At the r²SCAN level, Mg3Y3RhPd2 (P-62m) shows an a-axis lattice constant of 7.387 Å, a lattice parameter c of 4.069 Å, a theoretical density of 5.659 g/cc, an average nearest-neighbor distance ⟨d_NN⟩ of 2.839 Å and a smallest interatomic separation of 2.702 Å.
According to HSE06, Se at the S position (site 2 of 3) in CaPS3 (P2_1/c) (site fraction 1/24) has an a-axis lattice constant of 6.611 Å, a length of lattice vector b of 7.324 Å, a lattice parameter c of 11.20 Å, an average distance from the dopant site to its nearest neighbor of 2.176 Å and a change in average atomic volume of 0.587 %.
At the r2SCAN+D3(BJ) level, TiSn3S5Se3 (P1) shows an a-axis lattice constant of 3.659 Å, a length of lattice vector b of 6.399 Å and a lattice parameter c of 12.54 Å.
According to PBEsol, GdCuO2 (R-3m) has an a-axis lattice constant of 3.590 Å, a lattice parameter c of 16.88 Å, a theoretical density of 6.686 g/cc, an average nearest-neighbor distance ⟨d_NN⟩ of 1.923 Å and a smallest interatomic separation of 1.795 Å.
According to PBEsol, MnFe2Al3 (P2/m) (remark: doubtful: the cells may differ in a second way, such as a distortion that only some of them made, so their differences needn't come from the stated change) has an a-axis lattice constant of 4.031 Å, a length of lattice vector b of 2.907 Å and a lattice parameter c of 6.323 Å.
At the HSE06+D3 level, ZnS2C2O6F6 (R-3) shows an a-axis lattice constant of 4.961 Å, a lattice parameter c of 31.02 Å, a theoretical density of 2.738 g/cc, an average nearest-neighbor distance ⟨d_NN⟩ of 1.426 Å and an average interlayer spacing of 10.34 Å. As measured, it has a = 4.979, c = 31.317 Å (synchrotron X-ray powder diffraction).
At the r2SCAN+D3(BJ) level, Cl at the S position (site 3 of 5) in Hf3S5Te (P3m1) (site fraction 1/20) shows an a-axis lattice constant of 3.671 Å, a lattice parameter c of 18.20 Å, an average bond length at the dopant site (3 nearest neighbors) of 2.674 Å and a change in average atomic volume of -0.168 %.
At the r²SCAN level, Pb at the In position in InGa2AlAs4 (P-42m) (site fraction 1/4) shows an a-axis lattice constant of 5.804 Å, a lattice parameter c of 5.818 Å, an average bond length at the dopant site (4 nearest neighbors) of 2.740 Å and a change in average atomic volume of 1.516 %.
At the r²SCAN level, Ca3PdGa3Sn2 (P-62m) shows an a-axis lattice constant of 7.259 Å, a lattice parameter c of 4.492 Å, a theoretical density of 5.454 g/cc, an average nearest-neighbor distance ⟨d_NN⟩ of 2.857 Å and an average bond length from Pd to its 9 closest atoms of 2.826 Å.
At the PBEsol level, Ge at the Sn position in Ga2SnBi2 (I4/mmm) (site fraction 1/5) shows an a-axis lattice constant of 3.816 Å, a lattice parameter c of 17.36 Å, an average bond length at the dopant site (8 nearest neighbors) of 3.118 Å and a change in average atomic volume of -1.038 %.
At the r²SCAN level, Pt substituting for Pd in RuPdP (F-43m) (1 in 8) shows an a-axis lattice constant of 5.564 Å, an average bond length at the dopant site (4 nearest neighbors) of 2.402 Å and a change in average atomic volume of 0.097 %.
According to r²SCAN, NbMo3 (P4/mmm) has an a-axis lattice constant of 4.502 Å and a lattice parameter c of 3.185 Å.
At the r2SCAN+rVV10 level, Rh at the Se position (site 1 of 2) in ε-indium(II) selenide (site fraction 1/16) shows an a-axis lattice constant of 4.045 Å, a lattice parameter c of 15.87 Å, an average bond length at the dopant site (3 nearest neighbors) of 2.608 Å and a change in average atomic volume of -4.503 %.
According to HSE06, MgCdZnSe3 (P6_3mc) has an a-axis lattice constant of 4.193 Å, a lattice parameter c of 20.62 Å, a theoretical density of 4.644 g/cc, an average nearest-neighbor distance ⟨d_NN⟩ of 2.538 Å and a smallest interatomic separation of 2.471 Å.
According to r²SCAN, MgIr2In (Fm-3m) has an a-axis lattice constant of 6.315 Å.
According to r²SCAN, Sc4CoPd2Zn (R-3m) has an a-axis lattice constant of 4.603 Å, a lattice parameter c of 22.66 Å, a theoretical density of 6.196 g/cc, an average nearest-neighbor distance ⟨d_NN⟩ of 2.748 Å and a smallest interatomic separation of 2.712 Å.
According to r²SCAN, Cd2HgS3 (P3m1) has an a-axis lattice constant of 4.176 Å and a lattice parameter c of 10.21 Å.
According to r²SCAN, Ta at the vanadium position in L10 VIr (site fraction 1/16) has an a-axis lattice constant of 2.747 Å, a lattice parameter c of 3.656 Å, an average bond length at the dopant site (12 nearest neighbors) of 2.758 Å and a change in average atomic volume of 1.146 %.
According to r²SCAN, PtNi2Ge4 (R-3m) has an a-axis lattice constant of 3.816 Å, a lattice parameter c of 25.41 Å, a theoretical density of 9.376 g/cc, an average nearest-neighbor distance ⟨d_NN⟩ of 2.444 Å and a smallest interatomic separation of 2.378 Å.
At the PBEsol level, rhombohedral holmium oxide fluoride shows an a-axis lattice constant of 3.774 Å, a lattice parameter c of 18.81 Å, a theoretical density of 8.584 g/cc, an average nearest-neighbor distance ⟨d_NN⟩ of 2.295 Å and a smallest interatomic separation of 2.234 Å. In experiments on HoOF (R-3m), a = 3.801, c = 18.95 Å (rhombohedral, hexagonal axes). In experiments on HoOF (phase not stated), the density is 8.4 g/cm³.
According to PBEsol, Lu at the Y position in YMn2PN (Cmcm) (site fraction 1/6) has an a-axis lattice constant of 3.558 Å, a length of lattice vector b of 10.30 Å, a lattice parameter c of 6.656 Å, an average bond length at the dopant site (4 nearest neighbors) of 2.445 Å and a change in average atomic volume of -0.513 %.
According to r²SCAN, Ta at the In position in tetragonal silver indium disulfide (site fraction 1/8) has an a-axis lattice constant of 5.869 Å, a lattice parameter c of 11.39 Å, an average bond length at the dopant site (4 nearest neighbors) of 2.369 Å and a change in average atomic volume of -0.352 %.
According to r²SCAN, S at the C position in LuB2C (Pbam) (site fraction 1/8) has an a-axis lattice constant of 6.759 Å, a length of lattice vector b of 6.809 Å, a lattice parameter c of 3.628 Å, an average bond length at the dopant site (3 nearest neighbors) of 1.859 Å and a change in average atomic volume of 3.527 %.
According to HSE06, stannite-type copper zinc tin sulphide has an a-axis lattice constant of 5.433 Å and a lattice parameter c of 10.95 Å. As measured, it has a = 5.427, c = 10.848 Å (kesterite, powder, X-ray diffraction).